Simulation summary

Compound & Space group & Case & experimental value & Functional & Result \\
\hline
In$_{2}$Co & #140 & (101) face, film thickness 8.4 Å & - & PBEsol & E$_{vac}$ − E$_{F}$ 4.4 eV \\
MoK$_{3}$O$_{3}$F$_{3}$ & #146 & Ta$_{Mo}$ center, doped with 14.3% tantalum & - & r²SCAN & theoretical widest band gap in the vicinity of the Fermi level 3.424 eV; theoretical energy gap between occupied and unoccupied states 0.630 eV \\
NdSBr & #14 & (010) face, film thickness 10.5 Å & - & PBEsol & mean nearest-neighbor separation 2.729 Å; distance between the top and bottom atomic planes of the slab 9.349 Å; shortest interatomic distance d$_{min}$ 2.554 Å \\
Li$_{3}$TaO$_{4}$ (trilithium tantalate) & #217 & - & Li3TaO4 (alloy, Fm-3m): band gap 4.65 eV & r²SCAN-L & theoretical widest band gap in the vicinity of the Fermi level 4.544 eV; theoretical energy gap between occupied and unoccupied states 4.544 eV \\
ScTaAl4 & F-43m & neutral Ta vacancy, 24-atom cell, from the pure elements & - & MACE-MPA-0 (machine-learned potential) & E$_{form}$ 1.7 eV \\
InCa$_{3}$N$_{3}$ & #176 & (0001) face, film thickness 5.0 Å & - & HSE06 & mean nearest-neighbor separation 2.235 Å; distance between the top and bottom atomic planes of the slab 3.074 Å; shortest interatomic distance d$_{min}$ 2.113 Å \\
CuNi$_{4}$ & #139 & - & - & PBEsol & theoretical density 9.394 g/cm^3; mean nearest-neighbor separation 2.440 Å; mean Ni–neighbor distance (12 nearest neighbors) 2.456 Å \\
fcc iridium & #225 & Re$_{Ir}$ center, doped with 1.85% rhenium & - & r²SCAN & density of electronic states g(E) within roughly 0.4 eV on either side of the Fermi level 0.833 states/eV per atom \\